compound; symmetry; measured; method; result
orthorhombic cesium silver fluoride Cs2AgF4; Cmce; -; revPBE+D3; "a-axis length 14.528 angstrom; b lattice parameter 6.634 angstrom; length of lattice vector c 6.634 angstrom"
monoclinic Li2CO3; -; a = 8.361, b = 4.977, c = 6.196 Å (298 K, neutron powder diffraction, on the paper's own axes); HSEsol; "a-axis length 8.258 angstrom; b lattice parameter 4.939 angstrom; length of lattice vector c 6.122 angstrom; angle β between lattice vectors a and c 114.27 deg"